Computed values

magnesium beryllium lead arsenide MgBePb2As4 (I-4)
functional: r2SCAN
volume: 26.1 Å³ per atom

NiPdCuSn intermetallic (F-43m)
functional: r2SCAN
volume: 14.3 Å³ per atom

MgAu5Al2 intermetallic (Cmmm)
functional: r2SCAN
volume: 16.7 Å³ per atom

Nb4W5Mo intermetallic (P4/mmm)
functional: r2SCAN
volume: 16.6 Å³ per atom

D03 trimanganese silicide
functional: PBEsol
remark: doubtful
volume: 10.8 Å³ per atom
experimental value: volume 11.71 Å³/atom (diffraction)

SnGeO4 (Pmmm)
functional: rigid-ion Morse (force field)
volume: 10.7 Å³ per atom

palladium bismuth arsenide Pd6BiAs (C2/m)
functional: PBEsol
volume: 16.0 Å³ per atom

Zr8Sn intermetallic (I4/mmm)
functional: r2SCAN
volume: 22.9 Å³ per atom

K2Mg2AsBi (P4mm)
functional: HSE06
volume: 30.3 Å³ per atom

RuPtAl2 (P4/mmm)
functional: r2SCAN
volume: 13.6 Å³ per atom

Y6N5F (C2/m)
functional: SevenNet-0 (machine-learned potential)
volume: 14.8 Å³ per atom

Cs2Rb4Au6Sb3As (Pm)
functional: N12
volume: 33.4 Å³ per atom

potassium sodium antimonide K3Na3Sb2 (Cm)
functional: PBEsol
volume: 34.9 Å³ per atom

Ag5Cu3 intermetallic (R-3m)
functional: r2SCAN
volume: 15.3 Å³ per atom

Hg4CdSSe4 (Imm2)
functional: r2SCAN
volume: 28.7 Å³ per atom

Y3Ni2Au2 intermetallic (P-1)
functional: PBEsol
volume: 20.4 Å³ per atom

Ti3Ru3Ni2Al2 intermetallic (Amm2)
functional: PBEsol
volume: 13.3 Å³ per atom

lithium metagermanate (Imm2)
functional: r2SCAN
volume: 10.4 Å³ per atom
experimental value: Li2GeO3 (Cmc21): volume 10.66 Å³/atom (diffraction)

Be8Rb2As5P (P2/m)
functional: PBEsol
volume: 17.3 Å³ per atom

B20 RuGe
functional: PBEsol
volume: 14.1 Å³ per atom

AlCa2GeAs (P21/m)
functional: SevenNet-0 (machine-learned potential)
volume: 24.9 Å³ per atom

Pt4Zn3Al (Fmmm)
functional: HSE06
volume: 14.3 Å³ per atom

MoZrTi2Se7Te (Pm)
functional: rev-vdW-DF2
volume: 22.6 Å³ per atom

MoIr2 (I41/amd)
functional: PBEsol
volume: 14.4 Å³ per atom